silver oxide in R-3m, No. 166, biaxially strained by +1.2% in the (0001) plane | DFT-PBEsol | volume per atom 14 A^3/atom [observed: unstrained Ag2O (Pn-3m): volume = 17.50 Å³/atom (diffraction)]